r2SCAN run on SrGePN3 (Ama2) finished: ΔHf = -0.67 eV atom⁻¹
HSE06 run on trigonal Be4P2Te (P3m1) finished: calculated Eg = 0.85 eV
r²SCAN+rVV10 run on hexagonal Sn2Ge2Sb5 (P6/mmm) finished: average volume per atom = 26.1 Å3/atom
r2SCAN run on GeSe2S (Pna21), (110) surface finished: surface formation energy = 0.37 J m⁻²
r2SCAN run on orthorhombic RuBiO4 (Pna21) finished: maximum altermagnetic spin splitting = 0.19 eV, average altermagnetic spin splitting = 0.025 eV, stabilization energy of the best altermagnetic state over the best non-altermagnetic state = 7.7 meV per magnetic atom
r²SCAN+U+rVV10 run on rhombohedral copper(III) fluoride (R-3c) finished: volumetric mass density = 4.71 g/cm3, decomposition energy (negative if stable) = -109 meV/atom
r2SCAN run on monoclinic Al2ZnSiN4 (P21) finished: ΔHf = -1.29 eV atom⁻¹
r²SCAN+DMFT at 600 K with a fixed double counting, paramagnetic run on tetragonal MnV8Hf3 (P-4m2), double counting: fixed, bands: r2scan, kelvin: 600 finished: DMFT bandgap Eg in the PM phase = 0.0 eV, DMFT mass enhancement = 1.30, long-lived local magnetic moment (DMFT) = 1.44 μ_B, instantaneous local moment (DFT+DMFT) = 2.65 μ_B
r2SCAN run on tetragonal Cu2La (I41/amd) finished: magnetic moment per atom = 0.00 Bohr magnetons per atom
r2SCAN run on tetragonal Ga8PdMn3 (P4/mmm) finished: volumetric mass density = 6.83 g/cm3, decomposition energy (negative if stable) = 55 meV/atom, energy of cohesion = 3.24 eV atom⁻¹, density of states at the Fermi level = 0.36 per eV per atom
TASK run on pyrochlore calcium pyroantimonate finished: calculated direct–fundamental bandgap difference (TASK) = 0.00 eV
r2SCAN run on tetragonal In2TiGe (P4/nmm) finished: volumetric mass density = 6.59 g/cm3, decomposition energy (negative if stable) = 164 meV/atom, energy of cohesion = 3.51 eV atom⁻¹, density of states at the Fermi level = 0.45 per eV per atom
r²SCAN+rVV10 run on monoclinic InRhSb2 (P21/c) finished: average volume per atom = 22.7 Å3/atom
r²SCAN+U run on La2NiO5 (Cccm) finished: ΔHf = -2.61 eV atom⁻¹
r2SCAN run on orthorhombic HfTh2O6(211) (Pbcn) finished: surface formation energy = 1.19 J m⁻²
r²SCAN+rVV10 run on orthorhombic Au2CuY(010) (Pmmn) finished: surface formation energy = 1.33 J m⁻²
r2SCAN run on CoIr (R-3m) finished: volumetric mass density = 16.29 g/cm3, energy of cohesion = 5.88 eV atom⁻¹, density of states at the Fermi level = 1.068 per eV per atom
r2SCAN run on cubic In2Na3 (P4132) finished: ΔHf = -0.19 eV atom⁻¹
r2SCAN run on monoclinic Mo9Ge (P2/m) finished: average volume per atom = 15.5 Å3/atom
r2SCAN run on monoclinic PbNaCs4NS3 (C2/m) finished: average volume per atom = 39.5 Å3/atom
r2SCAN run on cubic HfCa4As4 (P-43n) finished: magnetic moment per atom = 0.00 Bohr magnetons per atom
HSE06 run on orthorhombic beryllium aluminum oxide (Pnma) finished: average volume per atom = 8.1 Å3/atom; vs measured: volume = 8.16 Å³/atom (diffraction)
r²SCAN+U run on monoclinic Cr2BaNaF9(010) (P21/c) finished: surface formation energy = 0.55 J m⁻²
r2SCAN run on cubic Na4SiTe4(100) (P-43m) finished: surface formation energy = 0.08 J m⁻²
r2SCAN run on monoclinic GeTaO4 (C2/m) finished: magnetic moment per atom = 0.00 Bohr magnetons per atom
r2SCAN run on orthorhombic Fe3N3H2 (Cmcm) finished: average volume per atom = 9.8 Å3/atom
r2SCAN run on rhombohedral Ag6TiLa (R3m) finished: ΔHf = -0.02 eV atom⁻¹
r2SCAN run on hexagonal Nb3N2 (P63/mmc) finished: average volume per atom = 12.4 Å3/atom
r²SCAN+U run on orthorhombic Mn5Zn3O8 (Pmc21) finished: shear modulus G = 30 GPa, Young's modulus = 84 GPa
r2SCAN run on monoclinic Pb2Os5Na3 (P2/m) finished: magnetic moment per atom = 0.00 Bohr magnetons per atom
r²SCAN+rVV10 run on monoclinic BiY2O5 (P21/c) finished: ΔHf = -2.82 eV atom⁻¹
r2SCAN run on tetragonal Y2Si (I4/mmm) finished: average volume per atom = 25.4 Å3/atom